{"compound": "Mg4CBr4", "space_group": "I4/mmm", "system": "at 3 GPa", "method": "SevenNet-l3i5 (machine-learned potential)", "V/N [Å³/atom]": 19.4}
{"compound": "D019 trititanium aluminide", "system": "uniaxial [0001] strain of +1%", "method": "WC", "V/N [Å³/atom]": 16.3, "measured": "unstrained Ti3Al (P63/mmc): volume 16.72 Å³/atom (300 K, diffraction)"}
{"compound": "orthorhombic ordered Ge0.3Si0.7", "space_group": "Imm2", "system": "under biaxial strain of +1.5% in the (001) plane", "method": "GFN1-xTB (tight binding)", "V/N [Å³/atom]": 23.0}
{"compound": "rhombohedral NbAlCr2Te6", "space_group": "R3", "method": "PBEsol", "V/N [Å³/atom]": 23.7}
{"compound": "tetragonal AlZn2Zr", "space_group": "P4/mmm", "method": "revPBE", "V/N [Å³/atom]": 17.1}
{"compound": "cubic perovskite caesium magnesium fluoride", "method": "MACE-MPA-0 (machine-learned potential)", "V/N [Å³/atom]": 15.3}
{"compound": "B1 sodium iodide", "method": "r²SCAN", "V/N [Å³/atom]": 33.6, "measured": "volume 33.90 Å³/atom (diffraction)"}
{"compound": "monoclinic BaPO3", "space_group": "P21/c", "system": "uniaxial [100] strain of -1.5%", "method": "PET-OMAD-S (machine-learned potential)", "V/N [Å³/atom]": 17.5}
{"compound": "hexagonal ZrIn2N2S2", "space_group": "P-6m2", "method": "PBE", "V/N [Å³/atom]": 18.2}
{"compound": "MgZn2O3", "space_group": "Cm", "system": "+1.6% uniaxial strain along [100]", "method": "PET-OMat-S (machine-learned potential)", "V/N [Å³/atom]": 12.4}
{"compound": "orthorhombic aluminum trihydride (AlH3)", "space_group": "Pnnm", "system": "uniaxial [100] strain of +2%", "method": "PBEsol", "V/N [Å³/atom]": 9.6, "measured": "unstrained AlH3 (Pnnm): volume 9.52 Å³/atom (293 K, diffraction)"}
{"compound": "rhombohedral NbSi6C7", "space_group": "R3m", "method": "r2SCAN+rVV10", "V/N [Å³/atom]": 10.9}